Computed values

Calculations on τ4-FeAl3Si2 [Pbcn] with HSEsol yield a density of states within about 0.4 eV of the Fermi energy of 0.210 states/eV per atom.
With BEEF-vdW, we obtain for a neutral Pu vacancy defect (Vac_Pu) in PuI3 (plutonium triiodide) [Cmcm] (24-atom supercell) (remark: doubtful) a density of states within about 0.4 eV of the Fermi energy of 1.395 states/eV per atom and a spin polarisation of the electronic states near the Fermi level of 84.03 %.
Calculations on a neutral Cu-on-Ag antisite defect (Cu_Ag) (site 1 of 3) in Au6Ag5Cu [Immm] (36-atom supercell) with DFT-r2SCAN yield a density of states within about 0.4 eV of the Fermi energy of 0.263 states/eV per atom.
With DFT-r2SCAN, we obtain for A15 Ta3Au [Pm-3n] a density of states within about 0.4 eV of the Fermi energy of 1.079 states/eV per atom.
Calculations on Ge replacing Fe (Ge_Fe) in FeSi (iron monosilicide) [Pm-3m] (1 out of 16) with DFT (LDA) yield a density of states within about 0.4 eV of the Fermi energy of 0.593 states/eV per atom.
With rVV10, we obtain for Al replacing Ti (Al_Ti) (site 2 of 2) in ZnPbTi4N2 [P-6m2] (1 out of 16) a density of states within about 0.4 eV of the Fermi energy of 0.598 states/eV per atom.
With DFT-r2SCAN, we obtain for the neutral O interstitial (O_i) in ScPt7 [Fm-3m] (32-atom supercell) a density of states within about 0.4 eV of the Fermi energy of 0.856 states/eV per atom.
In experiments on TiCo2Al (Fm-3m), the ordered moment is 0.35 μB (for Co). Calculations on L21 TiCo2Al with DFT-r2SCAN yield a density of states within about 0.4 eV of the Fermi energy of 0.347 states/eV per atom, a spin polarisation of the electronic states near the Fermi level of 85.23 % and a largest single-site spin moment (m_max) of 0.818 μB.
Calculations on TiPd2 [I4/mmm] with DFT (LDA) yield a density of states within about 0.4 eV of the Fermi energy of 0.659 states/eV per atom.
Calculations on a neutral Al interstitial in RhCo2Al4 [R-3m] (28-atom cell) with r2SCAN+rVV10 yield a density of states within about 0.4 eV of the Fermi energy of 0.363 states/eV per atom.
With DFT-PBEsol, we obtain for a neutral Ge-on-Rh antisite defect (Ge_Rh) in SrPdRhGe2 [P4/nmm] (30-atom supercell) a density of states within about 0.4 eV of the Fermi energy of 0.457 states/eV per atom.
Calculations on Pb replacing Bi (Pb_Bi) in Pd6CuBi [P4/mmm] (1 out of 4) with HISS yield a density of states within about 0.4 eV of the Fermi energy of 0.546 states/eV per atom.
With DFT-PBEsol, we obtain for Mn2Ge [P63/mmc] a density of states within about 0.4 eV of the Fermi energy of 0.958 states/eV per atom, a spin polarisation of the electronic states near the Fermi level of -12.04 % and a largest single-site spin moment (m_max) of 2.151 μB.
With DFT-PBEsol, we obtain for Ga replacing Ca (Ga_Ca) (6-fold site) in Ca5Ir3O12 [P-62m] (1 out of 10) a density of states within about 0.4 eV of the Fermi energy of 0.531 states/eV per atom.
Calculations on a neutral Nb-on-Ir antisite defect (Nb_Ir) (next to 11 Ir and 1 Nb) in NbIr8 [I4/mmm] (27-atom supercell) with DFT-r2SCAN yield a density of states within about 0.4 eV of the Fermi energy of 0.864 states/eV per atom.
Calculations on Fe3Al2Ge [P63/mmc] with DFT-PBEsol yield a density of states within about 0.4 eV of the Fermi energy of 0.610 states/eV per atom, a spin polarisation of the electronic states near the Fermi level of -40.65 %, a Voigt–Reuss–Hill shear modulus of 74.98 GPa, a modulus of elasticity (Hill average) of 197.4 GPa, a second-order elastic constant C11 of 307.3 GPa and a second-order elastic constant C12 of 120.7 GPa.